Simulation summary

lithium carbodiimide (Li2CN2) (I4/mmm), -3% isotropic strain within the (001) plane | r2SCAN | mean atomic volume: 11.1 Å3/atom [expt.: unstrained Li2CN2 (I4/mmm): volume 11.78 Å³/atom (diffraction)]
ScAuGe (P6_3mc) | r2SCAN | mean atomic volume: 18.7 Å3/atom [expt.: volume 18.34 Å³/atom (diffraction)]
NaCl-type strontium sulphide | LDA | mean atomic volume: 25.7 Å3/atom [expt.: volume 27.27 Å³/atom (diffraction)]
Ga2NP (P3m1) | PBEsol | mean atomic volume: 15.5 Å3/atom
zinc blende aluminium phosphide | LDA | mean atomic volume: 20.2 Å3/atom
delta-tungsten carbide | PBE | mean atomic volume: 10.6 Å3/atom [expt.: volume 10.38 Å³/atom (300 K, diffraction)]
rhombohedral bismuth (R-3m), at a pressure of 2 GPa | r2SCAN | mean atomic volume: 34.4 Å3/atom [expt.: Bi (R-3m) at ambient pressure: volume 35.39 Å³/atom (diffraction)]
Mg2RhAu (P4/mmm) | PBEsol | mean atomic volume: 15.7 Å3/atom
HfNb3N4 (P-6m2) | r2SCAN | mean atomic volume: 10.9 Å3/atom
germanium(IV) sulfide-II | PBEsol | mean atomic volume: 23.4 Å3/atom [expt.: volume 22.88 Å³/atom (diffraction)]
HfZrCN (P3m1) | PBEsol | mean atomic volume: 12.1 Å3/atom
cubic boron arsenide | PBE | mean atomic volume: 14.0 Å3/atom [expt.: volume 13.63 Å³/atom (diffraction)]
aluminum antimonide (AlSb) | optB86b-vdW | mean atomic volume: 29.8 Å3/atom [expt.: volume 28.86 Å³/atom (diffraction)]
ruthenium(IV) oxide (RuO2) (P4_2/mnm), ε_[001] = -1%, uniaxial | SevenNet-l3i5 (machine-learned potential) | mean atomic volume: 10.8 Å3/atom [expt.: unstrained RuO2 (P42/mnm): volume 10.45 Å³/atom (diffraction)]
CuRu3 (P4/mmm) | SevenNet-l3i5 (machine-learned potential) | mean atomic volume: 13.6 Å3/atom
antifluorite potassium hexachloroplatinate(IV) | PBEsol | mean atomic volume: 25.4 Å3/atom [expt.: volume 25.08 Å³/atom (22 K, diffraction)]
ZnCdO2 (P4/mmm) | PET-OMAD-S (machine-learned potential) | mean atomic volume: 11.5 Å3/atom
rock salt strontium telluride, +1.2% isotropic strain within the (110) plane | PBE | mean atomic volume: 38.6 Å3/atom
WSiN2 (P3m1) | r2SCAN | mean atomic volume: 10.4 Å3/atom
indium(III) phosphide (InP), at a pressure of 2 GPa | PBEsol | mean atomic volume: 24.6 Å3/atom [expt.: InP (F-43m) at ambient pressure: volume 25.03 Å³/atom (diffraction)]
silicon carbide (SiC) (P3m1) | PBEsol | mean atomic volume: 10.7 Å3/atom [expt.: SiC (24-layer polytype, R3m): volume 10.37 Å³/atom (diffraction)]
hcp lithium metal (P6_3/mmc) | PBE | mean atomic volume: 19.8 Å3/atom [expt.: volume 21.34 Å³/atom (78 K, diffraction)]
ZrTiN2 (P4/mmm) | PET-OMAD-S (machine-learned potential) | mean atomic volume: 10.7 Å3/atom
B2 ScRu (Pm-3m) | PBEsol | mean atomic volume: 15.9 Å3/atom [expt.: volume 16.43 Å³/atom (diffraction)]